DFT results

Crystal	Symmetry	Theory	Remark	Result	lab value
titanium cobalt germanide Ti4Co7Ge	P-3m1	DFT-r2SCAN	-	maximum local magnetic moment 1.63 Bohr magnetons; μ0M 0.00 T; Fermi-level spin polarization magnitude 0.00 %	-
CdI2-type MnO2	-	r2SCAN+rVV10	-	maximum local magnetic moment 2.53 Bohr magnetons; μ0M 0.00 T; E(lowest non-FM order) − E(FM) -0.7 meV per magnetic atom	MnO2 (rutile, P42/mnm): ordered moment 2.34 μB (for Mn, neutron scattering)
vanadium molybdenum oxide VMoO5	Pnma	DFT-r2SCAN	the magnetic order is undecided	maximum local magnetic moment 0.55 Bohr magnetons; μ0M 0.13 T; E(lowest non-FM order) − E(FM) 1 meV per magnetic atom	VMoO5 (P4/n): ordered moment 0.41 μB (for V, 2 K, neutron powder diffraction)
intermetallic Ni6RuZn	I41/amd	DFT-r2SCAN	-	maximum local magnetic moment 0.37 Bohr magnetons; μ0M 0.27 T; Fermi-level spin polarization magnitude 36 %; E(lowest non-FM order) − E(FM) 9 meV per magnetic atom	-
Na4Fe3Ge3O12Cl	P-43n	r2SCAN+U+rVV10	-	maximum local magnetic moment 3.81 Bohr magnetons; μ0M 0.00 T; E(lowest non-FM order) − E(FM) -6 meV per magnetic atom	-
LiGdHg7Zn7Se8S8	Cm	r2SCAN+rVV10	the magnetic order is undecided	maximum local magnetic moment 6.96 Bohr magnetons; μ0M 0.11 T; E(lowest non-FM order) − E(FM) 0.0 meV per magnetic atom	-
Tl2Cu7Sn2O12	C2/m	r2SCAN+U+rVV10	-	maximum local magnetic moment 0.72 Bohr magnetons; μ0M 0.00 T; E(lowest non-FM order) − E(FM) -1.8 meV per magnetic atom	-
barium ruthenium oxide Ba7Ru8O32	P1	DFT-r2SCAN	the magnetic order is undecided	maximum local magnetic moment 0.79 Bohr magnetons; μ0M 0.08 T; Fermi-level spin polarization magnitude 84 %; E(lowest non-FM order) − E(FM) -1 meV per magnetic atom	-
FePd2	I4/mmm	DFT-r2SCAN	-	maximum local magnetic moment 3.35 Bohr magnetons; μ0M 1.07 T; Fermi-level spin polarization magnitude 59 %; E(lowest non-FM order) − E(FM) 28 meV per magnetic atom	-
GdHf3Ti8O23F	P1	DFT-r2SCAN	the magnetic order is undecided	maximum local magnetic moment 6.84 Bohr magnetons; μ0M 0.19 T	-
Ca2MnAsN	P4/mmm	DFT-r2SCAN	-	maximum local magnetic moment 3.56 Bohr magnetons; μ0M 0.00 T; E(lowest non-FM order) − E(FM) -256 meV per magnetic atom	-
bismuth zirconium nitride Bi2Zr9N6	P-62m	DFT-r2SCAN	the magnetic order is undecided	maximum local magnetic moment 0.06 Bohr magnetons; μ0M 0.05 T; Fermi-level spin polarization magnitude 24 %	-